Calculated properties

When tetragonal BaSr4Ca11O16 [I4/mmm] is calculated with r²SCAN0, the volume is 15.0 Å³/atom. When YBrF2 [P21/m] is calculated with r2SCAN, the E_f is -3.68 eV per atom. We ran r²SCANh on tetragonal ordered Mg0.25Zn0.75Te [I-42m] and found that its computed minimum direct energy gap is 2.53 eV, its computed E_g (with SOC) is 2.25 eV, its density ρ is 5.09 g/cm³ and its energy relative to competing phases is 13 meV atom⁻¹. When Mg0.25Zn0.75Te (alloy, F-43m) is measured, the band gap is 2.4 eV (UV-vis-NIR transmittance). When hexagonal RuOs [P-6m2] is calculated with r2SCAN, the magnetization M is 0.00 μB per atom. We ran HSE06 on β-thallium(I) orthovanadate [Imm2] and found that its volume is 20.7 Å³/atom. When the (1-11) surface of Fe7Al12 [P-1] is calculated with r2SCAN, the workfunction is 4.30 eV. When rhombohedral CrPd23Sb12Te12 [R3] is calculated with r2SCAN, the volume is 21.3 Å³/atom. When orthorhombic Hg2CdSe2S [Cmc21] is calculated with r²SCAN+rVV10, the E_f is -0.39 eV per atom. When GeNbTe6 [Pm] is calculated with r²SCAN+rVV10, the density ρ is 6.77 g/cm³, the energy relative to competing phases is 119 meV atom⁻¹, the cohesive energy per atom is 3.37 eV per atom and the density of states at the Fermi level is 0.33 per eV per atom. We ran r2SCAN on Co2Al5 [P63/mmc] and found that its volume is 13.4 Å³/atom. When it is measured, the volume is 13.67 Å³/atom (diffraction). When tetragonal Ga2GeS [I-42d] is calculated with r2SCAN, the r2SCAN high-frequency relative permittivity is 11.11. We ran r2SCAN on orthorhombic CaReB4 [Cmmm] and found that its volume is 10.3 Å³/atom.